DFT results

Sn2ZnBeAs4 in I-42m by MGGAC -> computed largest energy gap near the Fermi level 1.220 eV, computed energy of the lowest unoccupied state relative to the highest occupied state 1.220 eV
GaS in R-3m, palladium dopant on a sulfur site, 1 in every 14 substituted by DD-r2SCANH -> computed largest energy gap near the Fermi level 2.516 eV, computed energy of the lowest unoccupied state relative to the highest occupied state 2.516 eV [lab value: GaS (3-layer polytype, R-3m): band gap 2.55 eV (film, room-temperature photoluminescence)]
Zn2CdMgO4 in Pmm2, neutral magnesium-site vacancy, calculated in a cell of 32 atoms by DD-r2SCANH (remark: doubtful) -> computed largest energy gap near the Fermi level 1.268 eV
IrNiKCl6 in P312, neutral interstitial copper, calculated in a cell of 27 atoms by GGA-PBEsol -> computed largest energy gap near the Fermi level 0.719 eV, computed energy of the lowest unoccupied state relative to the highest occupied state 0.000 eV
Ga2In5P7 in R3m, germanium dopant on a gallium site (site 2 of 2), 1 in every 6 substituted by HSE06 -> computed largest energy gap near the Fermi level 0.458 eV, computed energy of the lowest unoccupied state relative to the highest occupied state 0.000 eV
Zn6S5Se in C222, neutral interstitial oxygen, calculated in a cell of 24 atoms by M06-2X -> computed largest energy gap near the Fermi level 5.689 eV, computed energy of the lowest unoccupied state relative to the highest occupied state 5.689 eV
AgAlS2 in P3m1, Bi substituting for Al, 1 in 9 by HSE06 -> computed largest energy gap near the Fermi level 2.218 eV, computed energy of the lowest unoccupied state relative to the highest occupied state 2.218 eV [lab value: undoped AgAlS2 (chalcopyrite, I-42d): band gap 3.13 eV]
ZrSn3S6Se2 in P3m1, P substituting for S (site 4 of 6), 1 in 18 by DD-r2SCANH -> computed largest energy gap near the Fermi level 1.018 eV, computed energy of the lowest unoccupied state relative to the highest occupied state 1.018 eV, net μ_spin per cell 1 μ_B, maximum spin magnetic moment on a single atom 0.476 μ_B
Al3As2Sb in P1, tin dopant on an aluminum site (site 4 of 6), 1 in every 12 substituted by HSE06 -> computed largest energy gap near the Fermi level 0.875 eV, computed energy of the lowest unoccupied state relative to the highest occupied state 0.000 eV
AlIn3AsSb3 in Amm2 by HSE06 -> computed largest energy gap near the Fermi level 0.367 eV, computed energy of the lowest unoccupied state relative to the highest occupied state 0.367 eV
WBa2O3F4 in Cc, bromine dopant on an oxygen site (site 3 of 3), 1 in every 12 substituted by RS-DDH -> computed largest energy gap near the Fermi level 3.488 eV, computed energy of the lowest unoccupied state relative to the highest occupied state 3.033 eV, net μ_spin per cell 1 μ_B, maximum spin magnetic moment on a single atom 0.694 μ_B
K3H2GeNO3 in P-1, silicon dopant on a germanium site, 1 in every 4 substituted by DD-RSH-CAM -> computed largest energy gap near the Fermi level 7.250 eV, computed energy of the lowest unoccupied state relative to the highest occupied state 7.250 eV
ZnHg2Cd2S5 in F222, gallium dopant on a mercury site, 1 in every 6 substituted by GGA-PBEsol -> computed largest energy gap near the Fermi level 0.487 eV, computed energy of the lowest unoccupied state relative to the highest occupied state 0.000 eV
demicheleite-(Br) (BiSBr) by LDA -> computed largest energy gap near the Fermi level 1.685 eV, computed energy of the lowest unoccupied state relative to the highest occupied state 1.685 eV [lab value: band gap 1.95 eV (experimental value quoted from Springer Materials)]
InAlScYN4 in P2/m by GW (G0W0 from HSE06) -> computed largest energy gap near the Fermi level 2.653 eV, computed energy of the lowest unoccupied state relative to the highest occupied state 2.653 eV
cubic V2ZrO7 in Pa-3 by GGA-PBEsol -> computed largest energy gap near the Fermi level 2.580 eV, computed energy of the lowest unoccupied state relative to the highest occupied state 2.580 eV [lab value: optical gap 2.05 eV (ceramic, 298 K, UV-vis absorption)]